Simulation summary

Compound & Space group & Case & Theory & Volume [Å³ per atom] & measured \\
\hline
Sr₂N₂Cl & C2/c & (001) plane strained biaxially by -1% & MACE-MPA-0 (machine-learned potential) & 20.5 & - \\
rutile SnO2 & P42/mnm & -2% biaxial strain in the (110) plane & DFT-r2SCAN & 11.8 & unstrained SnO2 (P42/mnm): volume = 11.91 Å³/atom (diffraction) \\